Calculated properties

Calculations on HfNiAl3 (space group Pnma) with r2SCAN meta-GGA yield a states at the Fermi level of 0.36 per eV per atom.
With r2SCAN+rVV10, we obtain for FrH4I3 (space group #12) a formation energy of -0.43 eV/atom.
Calculations on Al2GeBr8 (space group #12) with r2SCAN+rVV10 yield an electrons per atom (filled shells, Al 3p) of 1.6, an electrons per atom (filled shells, Ge 4s) of 2.0, a band centre from the valence band top (filled shells, Ge 4s) of -5.90 eV, an electrons per atom (filled shells, Ge 4p) of 1.6, an electrons per atom (filled shells, Br 4p) of 5.3 and a band centre from the valence band top (filled shells, Br 4p) of -1.94 eV.
Calculations on LiScPdAl (space group F-43m) with r2SCAN meta-GGA yield a reflectance (450 nm) of 55 %, a reflectance (550 nm) of 41 %, a reflectance (633 nm) of 52 % and a reflectance (650 nm) of 53 %.
With r2SCAN meta-GGA, we obtain for Hf3Ni2PtZn3 (space group P-62m) a wavelength (dip in reflectance) of 690 nm and a reflectance (dip in reflectance) of 37 %.
With r2SCAN+rVV10 shifted to the HSE06 gap, we obtain for C9H10BrNO4S (space group P-1) an onset of direct absorption at 1 per μm of 4.81 eV, a computed onset above band gap of 0.08 eV, an onset of direct absorption at 10 per μm of 4.86 eV, a direct absorption at 589 nm of 0.00 per μm and an efficiency of an ideal solar cell 0.5 μm thick by direct absorption of 0.0 %.
With r2SCAN meta-GGA, we obtain for V2CoPt (space group P4/mmm) (remark: With all its spins parallel, the crystal lies 21 meV per spin above this order in r2SCAN, which is far less than in the model. So its spins don't follow the model, and none of these values can be relied on) a mean spins with what they induce (V) of 0.70 μB and a mean spins with what they induce (Co) of 1.22 μB.
Calculations on Mg2FeNbO6 (space group #146) with r2SCAN+U yield a hole mass (in the ab plane) of 3.4 m_e and a hole mass (along c) of 9.4 m_e.
Calculations on Rh2SnSb (space group #11) with r2SCAN meta-GGA yield a bulk modulus of 144 GPa.
With r2SCAN meta-GGA, we obtain for Ti8Ni3Ru (space group #123) a reflectance (450 nm) of 52 %, a reflectance (550 nm) of 57 %, a reflectance (633 nm) of 56 % and a reflectance (650 nm) of 56 %.
Calculations on In2Ga2Sn (space group #12) with r2SCAN meta-GGA yield an electrons per atom (filled shells, In 5s) of 1.3, a band centre from the Fermi level (filled shells, In 5s) of -4.61 eV, an electrons per atom (filled shells, In 5p) of 1.7, a band centre from the Fermi level (filled shells, In 5p) of -3.86 eV, an electrons per atom (filled shells, Ga 4s) of 1.2 and a band centre from the Fermi level (filled shells, Ga 4s) of -5.43 eV.
With r2SCAN+rVV10, we obtain for Na3Tl2NbSe6 (space group #12) an electrons per atom (filled shells, Tl 6s) of 1.5, a band centre from the Fermi level (filled shells, Tl 6s) of -5.36 eV, an electrons per atom (filled shells, Tl 6p) of 1.4, an electrons per atom (filled shells, Nb 4d) of 3.8, an electrons per atom (filled shells, Se 4p) of 4.7 and a band centre from the Fermi level (filled shells, Se 4p) of -2.43 eV.
With r2SCAN meta-GGA, we obtain for La3Ni3Si2 (space group #62) a states at the Fermi level per eV per atom of its element (La 5d) of 0.77, a states at the Fermi level per eV per atom of its element (La 4f) of 0.086, a states at the Fermi level per eV per atom of its element (Ni 3d) of 0.32 and a states at the Fermi level per eV per atom of its element (Si 3p) of 0.29.
With r2SCAN meta-GGA, we obtain for Ca2CuGa7 (space group #115) a density of 5.54 g/cm³.
With r2SCAN+rVV10, we obtain for C11H12N2O2 (space group #4) an electrons per atom (filled shells, N 2p) of 3.7 and a band centre from the valence band top (filled shells, N 2p) of -5.78 eV.
With r2SCAN+rVV10, we obtain for SrSbS3 (space group C2/m) an electron density of states mass of 1.1 m_e, an effective density of conduction states at 300 K of 2.9e+19 per cm³, a distance to the next conduction band of 0.46 eV, a hole mass of 0.20 m_e, a hole density of states mass of 1.2 m_e and an effective density of valence states at 300 K of 3.3e+19 per cm³.
With r2SCAN meta-GGA, we obtain for ZrIrPdIn (space group F-43m) a volume of 17.5 Å³/atom.
Calculations on Cs2KAuO2 (space group #136) with r2SCAN+rVV10 yield a volume of 26.2 Å³/atom.
Experiment gives NbAs (tetragonal, I41md) a density of 7.93 g/cm³ and a bulk modulus of 180 GPa (high-pressure XRD). Calculations on NbAs (space group Pnma) with r2SCAN meta-GGA yield a shear modulus of 77.6 GPa, a Young's modulus of 197 GPa, a Poisson ratio of 0.27, a density of 7.71 g/cm³, a hydrostatic bulk modulus of 141 GPa and a universal anisotropy index of 1.2.
With r2SCAN meta-GGA, we obtain for Y3Pt5 (space group #63) a permittivity at 633 nm (ε1) of -0.82 and a permittivity at 633 nm (ε2) of 25.
With r2SCAN meta-GGA, we obtain for Zr3Co6Si2 (space group Im-3m) a formation energy of -0.50 eV/atom.
Experimentally, YbCu5 (P6/mmm) has a volume of 14.83 Å³/atom (diffraction). With r2SCAN meta-GGA, we obtain for hexagonal YbCu5 (space group #191) a volume of 14.5 Å³/atom.
Calculations on La3Zn2 (space group #139) with r2SCAN meta-GGA yield a volume of 28.7 Å³/atom.
With r2SCAN meta-GGA, we obtain for Sr2Mg16Al (space group R3m) a plasma frequency of 3.32 eV, a rms Fermi velocity of 5.08 ×10⁵ m/s, a resistivity times mean free path of 24.6 ×10⁻¹⁶ Ω m², a lowest plasma frequency of 3.26 eV, a highest plasma frequency of 3.42 eV and a resistivity times mean free path along best axis of 22.1 ×10⁻¹⁶ Ω m².